Calculated properties

| compound | symmetry | system | functional | remark | result | experiment |
|---|---|---|---|---|---|---|
| Hf2ZrS4Te2 | No. 156 | under 4 GPa | rVV10 | - | cell volume per atom 23.3 Å³/atom | - |
| Tl4O4ClFI2 | No. 42 | - | LDA | doubtful: it includes the strain energy of another functional's geometry | heat of formation -0.98 eV atom⁻¹ | - |
| KTlCu2Br2Cl2 | C2 | - | SCAN | doubtful: it includes the strain energy of another functional's geometry | heat of formation -1.04 eV atom⁻¹ | - |
| BeCdSeTe | Pmm2 | - | HSE06 | - | lowest zone-centre optic mode frequency (negative when imaginary) 68.97 cm⁻¹ | - |
| Au4CuSi | No. 65 | - | PBEsol | - | electronic density of states near the Fermi level (within about 0.2 eV) 0.305 states/eV per atom; Drude ħω_p (rms average over x, y and z) 7.282 eV; orientation-averaged ρλ product 9.371 10⁻¹⁶ Ω m² | - |
| Be2Zn2STe3 | No. 6 | - | r2SCAN | - | electron effective mass m* 0.23 m_0 | - |
| In3P2As | C2/m | - | PBEsol | - | bulk modulus B 56 GPa | - |
| Cs2YbCl4 | No. 139 | under biaxial strain of +1.5% in the (001) plane, other dimensions fixed | HSE06 | - | theoretical electronic band gap 2.75 eV | - |
| scheelite HfGeO4 | - | under uniaxial strain of +1.2% in the [100] direction | PBEsol | - | cell volume per atom 10.3 Å³/atom | unstrained HfGeO4 (I41/a): volume = 10.34 Å³/atom (diffraction) |
| GaN | P42/mnm | - | GFN1-xTB (tight binding) | - | relative energy vs. the wurtzite polymorph 45.70 meV/atom | - |
| delafossite PdCoO2 | No. 166 | (10-10) biaxial strain, ε = +0.8% | HSE06 | - | theoretical electronic band gap 0.00 eV | unstrained PdCoO2 (R-3m): band gap = 0 eV (a metal, no gap) |
| AgInSe2 | No. 160 | - | PBEsol | - | heat of formation -0.31 eV atom⁻¹ | AgInSe2 (I-42d): formation enthalpy = -241.8 kJ/mol |
| InGa2AlO6 | No. 148 | - | HSE06 | - | theoretical electronic band gap 4.41 eV | - |
| Ba2ZrPbO6 | No. 225 | under uniaxial strain of +0.5% in the [111] direction | PBEsol0 | - | theoretical electronic band gap 4.52 eV | - |
| CrTiCoSi | F-43m | on the lattice of CrMnCoSi | r2SCAN-L | - | theoretical electronic band gap 0.00 eV | - |
| Li2BaCaAs2 | No. 164 | with the lattice vectors of Li2BaCaP2 | HSE06 | - | avg. NN distance r_NN 2.754 Å; average nearest-neighbor distance at the 3-coordinate As site 2.561 Å | - |